Computed values

crystal; symmetry; system; theory; result; expt.
LaSbO4; C2/c; -; HSE06; net magnetic moment μ 0.00 μ_B/atom; -
LaAs2P3(100) surface; P21/m; -; the study of adsorption in HSE06 (starting from r2SCAN+rVV10's structures); "HSE06 ΔE_ads(O) -0.08 eV; HSE06 ΔE_ads(S) -0.37 eV; oxygen adsorption energy minus sulfur adsorption energy with the HSE06 hybrid functional 0.293 eV"; -
La2Ir2Si; C2/c; (11-1) surface, slab: large; BEEF-vdW, on RPBE's structures; "BEEF-vdW carbon adsorption energy E_ads 1.88 eV; BEEF-vdW oxygen adsorption energy E_ads -2.56 eV; BEEF-vdW adsorption energy of C relative to that of O 4.438 eV"; -
InPt; P63/mmc; -; revTPSS; E_f -0.43 eV atom⁻¹; -
orthorhombic perovskite ScYO3; -; -; r2SCAN0; calculated band-gap energy 7.54 eV; ScYO3 (phase not stated): band gap 5.8 eV (film, co-sputtered on Ge)
SnZnMgO4; P4122; -; r2SCAN+rVV10; E_f -2.20 eV atom⁻¹; -
Sn3GeO8; Immm; -; derived from HSE06, and from the study of doping limits (r2SCAN, against HSE06's band edges); energy span from the hole-doping limit to the electron-doping limit 4.22 eV; -
Au2YSi2; I4/mmm; -; r2SCAN; bulk modulus K 127 GPa; -
metacinnabar (HgS); -; -; HSE06; "calculated minimum direct band gap 0.39 eV; calculated band-gap energy (incl. SOC) 0.34 eV"; HgS (F-43m): optical gap 0.54 eV (film, absorption edge from transmission and reflection)
NiNbTe5; Cmcm; -; r2SCAN+rVV10; mean atomic volume 26.6 A^3/atom; -
ZrCu2K2Te4; Fmm2; v_{Te} (q = 0) center, Te-rich; r2SCAN+rVV10; defect formation energy 3.02 eV; -
MgLi2Si; P-43m; -; r2SCAN+rVV10; net magnetic moment μ 0.00 μ_B/atom; -